Calculated properties

We ran PET-OMat-S (machine-learned potential) on the palladium nickel germanide PdNiGe2 in P21/m and found that its lowest optical phonon at the zone centre (negative if imaginary) is 86.06 cm⁻¹. We ran LDA on Te in P3121 (remark: doubtful) and found that its energy relative to the C2/m structure is -14.27 meV/atom. When the titanium molybdenum nitride Ti3Mo5N8 in Pmm2 is calculated with r²SCAN, the density of states within about 0.4 eV of the Fermi level is 0.305 states/eV per atom. As measured, SnGe7 (alloy, Fd-3m) has a band gap of 0.46 eV (film, 295 K, photoluminescence peak). We ran HSE03 on SnGe7 in P3m1 (-1.5% biaxial strain in the (0001) plane) and found that its theoretical band gap is 0.0 eV.